Simulation summary

When a sheet of GaS is calculated with PBE, the lattice constant a is 3.626 Å, the lattice constant b is 6.277 Å, the mean distance to the nearest neighbour is 2.358 Å, the height between the outermost atoms is 4.644 Å and the mean distance from S to its 3 nearest neighbours is 2.358 Å. Measurements on Cs2PtBr6 (Fm-3m) find a = 10.65 Å (K2PtCl6 type). We ran r2SCAN on vacancy-ordered double perovskite Cs2PtBr6 (space group Fm-3m) and found that its lattice constant a is 10.80 Å, its density is 4.959 g/cm³, its mean distance to the nearest neighbour is 2.790 Å and its shortest distance between two atoms is 2.495 Å. When TaInS$_{2}$ (space group No. 156) is calculated with PBEsol, the lattice constant a is 3.272 Å and the lattice constant c is 8.718 Å. When Br substituting for Se (site 3 of 4) in Hf3TiSe8 (space group P2/m) (1 in 16) is calculated with PBE+D3(BJ), the lattice constant a is 6.336 Å, the lattice constant b is 3.660 Å, the lattice constant c is 12.14 Å, the mean distance from the doped site to its 3 nearest neighbours is 2.770 Å and the change in volume per atom is 0.476 %. We ran PBE on Hg-site In (InHg) (site 2 of 2) in Cd$_{3}$Hg$_{2}$ZnTe$_{6}$ (space group No. 156) (25% In) and found that its lattice constant a is 4.657 Å, its lattice constant c is 22.92 Å, its mean distance from the doped site to its 4 nearest neighbours is 2.953 Å and its change in volume per atom is 1.521 %. Measurements on Ca2PI (R-3m) find a = 4.31, c = 22.19 Å (diffraction). When Ca$_{2}$PI (space group No. 166) is calculated with r2SCAN, the lattice constant a is 4.307 Å, the lattice constant c is 22.29 Å, the density is 3.311 g/cm³, the mean distance to the nearest neighbour is 2.991 Å and the shortest distance between two atoms is 2.858 Å. As measured, Rb2S3 (Cmc21) has a = 7.513, b = 10.375, c = 7.769 Å (diffraction, on the paper's own axes) and a density of 2.68 g/cm³. We ran PBE on Rb2S3 (space group Cmc21) and found that its lattice constant a is 7.565 Å, its lattice constant b is 10.69 Å, its lattice constant c is 7.942 Å, its density is 2.762 g/cm³, its mean distance to the nearest neighbour is 2.591 Å and its shortest distance between two atoms is 2.105 Å. We ran PBEsol on Sr2TiFeO6 (space group P4/mmm) and found that its lattice constant a is 3.861 Å and its lattice constant c is 7.588 Å. When Ag substituting for Au in half-Heusler ScAuSn (space group F-43m) (1 in 16) is calculated with r2SCAN, the lattice constant a is 6.466 Å, the mean distance from the doped site to its 8 nearest neighbours is 2.802 Å and the change in volume per atom is 0.048 %. We ran PBEsol on Al$_{2}$PAs (space group No. 156) and found that its lattice constant a is 3.941 Å and its lattice constant c is 19.29 Å. We ran r2SCAN on Ga-site Zn (ZnGa) (site 1 of 3) in Ga$_{3}$Al$_{2}$As$_{5}$ (space group No. 8) (1 in 9) and found that its lattice constant a is 6.946 Å, its lattice constant b is 4.012 Å, its lattice constant c is 16.50 Å, its mean distance from the doped site to its 4 nearest neighbours is 2.443 Å and its change in volume per atom is -0.222 %. When InAl$_{3}$PAs$_{3}$ (space group No. 6) is calculated with PBEsol, the lattice constant a is 6.633 Å, the lattice constant b is 4.038 Å and the lattice constant c is 6.999 Å. We ran PBEsol on Mg-site Cu (CuMg) (site 1 of 2) in Mg$_{2}$SnSiN$_{4}$ (space group No. 82) (1 in 8) and found that its lattice constant a is 4.690 Å, its lattice constant c is 8.812 Å, its mean distance from the doped site to its 4 nearest neighbours is 2.041 Å and its change in volume per atom is -0.708 %. We ran PBEsol on O-site N (NO) in alpha-quartz GeO$_{2}$ (1 in 18) and found that its lattice constant a is 4.970 Å, its lattice constant c is 5.686 Å, its mean distance from the doped site to its 2 nearest neighbours is 1.839 Å and its change in volume per atom is 0.177 %. When Al$_{4}$P$_{3}$As (space group No. 160) is calculated with PBE, the lattice constant a is 3.932 Å, the lattice constant c is 38.54 Å, the density is 2.662 g/cm³, the mean distance to the nearest neighbour is 2.393 Å and the shortest distance between two atoms is 2.383 Å. When GeSi$_{3}$C$_{3}$Sn (space group No. 156) is calculated with PBE, the lattice constant a is 3.377 Å and the lattice constant c is 11.55 Å. We ran PBE on TaNbCo$_{4}$ (space group No. 216) and found that its lattice constant a is 6.720 Å. We ran PBEsol on S substituting for Br (2-fold site) in Cd2YBiO4Br2 (space group Pm) (25% S) and found that its lattice constant a is 6.426 Å, its lattice constant b is 4.156 Å, its lattice constant c is 7.662 Å, its mean distance from the doped site to its nearest neighbour is 2.504 Å and its change in volume per atom is -2.726 %. We ran r2SCAN on Zn-site Cd (CdZn) (site 6 of 6) in Zn$_{3}$S$_{2}$Se (space group No. 156) (1 in 18) and found that its lattice constant a is 3.887 Å, its lattice constant c is 19.17 Å, its mean distance from the doped site to its 4 nearest neighbours is 2.563 Å and its change in volume per atom is 1.525 %. We ran PBEsol on Ga-site Si (SiGa) (site 1 of 2) in InGa$_{2}$Al$_{3}$N$_{6}$ (space group No. 156) (25% Si) and found that its lattice constant a is 3.160 Å, its lattice constant c is 16.34 Å, its mean distance from the doped site to its 4 nearest neighbours is 1.846 Å and its change in volume per atom is 1.925 %. When Al-site Ge (GeAl) (next to 8 Al, 2 Nb and 2 Ta) in TaNbAl$_{6}$ (space group No. 12) (8.33% Ge) is calculated with PBE, the lattice constant a is 9.454 Å, the lattice constant b is 3.853 Å, the lattice constant c is 7.697 Å, the mean distance from the doped site to its 12 nearest neighbours is 2.834 Å and the change in volume per atom is 0.202 %. When RuIrCo (space group No. 44) is calculated with PBE, the lattice constant a is 2.678 Å, the lattice constant b is 3.695 Å, the lattice constant c is 7.894 Å, the density is 14.98 g/cm³, the mean distance to the nearest neighbour is 2.606 Å and the shortest distance between two atoms is 2.600 Å. We ran r2SCAN on O-site N (NO) in NaTlO$_{2}$ (space group No. 166) (1 in 14) and found that its lattice constant a is 3.388 Å, its lattice constant c is 16.33 Å, its mean distance from the doped site to its 6 nearest neighbours is 2.431 Å and its change in volume per atom is 0.740 %. We ran PBEsol on ScHf$_{5}$ (space group No. 189) and found that its lattice constant a is 5.490 Å, its lattice constant c is 4.978 Å, its density is 11.98 g/cm³, its mean distance to the nearest neighbour is 3.085 Å and its shortest distance between two atoms is 3.079 Å. We ran PBE+D3(BJ) on Si substituting for Ga (site 1 of 4) in Ga4TeSe3 (space group P3m1) (6.25% Si) and found that its lattice constant a is 3.874 Å, its lattice constant c is 15.84 Å, its mean distance from the doped site to its 4 nearest neighbours is 2.400 Å and its change in volume per atom is -0.256 %. We ran PBE+D3(BJ) on WTaS$_{3}$Se (space group No. 156) and found that its lattice constant a is 3.261 Å and its lattice constant c is 12.18 Å. When Ge3Si5 (space group P3m1) is calculated with PBE, the lattice constant a is 3.929 Å and the lattice constant c is 12.96 Å. We ran r2SCAN on Ac$_{3}$In (space group No. 194) and found that its lattice constant a is 7.726 Å and its lattice constant c is 5.959 Å. In experiments on BaCo2As2O8 (R-3), a = 5.007, c = 23.491 Å. We ran PBE on BaCo$_{2}$As$_{2}$O$_{8}$ (space group No. 148) and found that its lattice constant a is 5.004 Å, its lattice constant c is 24.50 Å, its density is 4.998 g/cm³, its mean distance to the nearest neighbour is 1.877 Å and its mean distance from As to its 4 nearest neighbours is 1.736 Å. When In substituting for Sn in 1T-SnSe2 (space group P-3m1) (1 in 9) is calculated with PBE+D3(BJ), the lattice constant a is 3.867 Å, the lattice constant c is 5.836 Å, the mean distance from the doped site to its 6 nearest neighbours is 2.770 Å and the change in volume per atom is -1.347 %. We ran PBEsol on P substituting for O in Na3OCl (space group Pm-3m) (25% P) and found that its lattice constant a is 4.706 Å, its mean distance from the doped site to its 6 nearest neighbours is 2.573 Å and its change in volume per atom is 15.70 %. We ran PBE on Sn3Ge5 (space group R3) and found that its lattice constant a is 10.38 Å and its lattice constant c is 6.522 Å.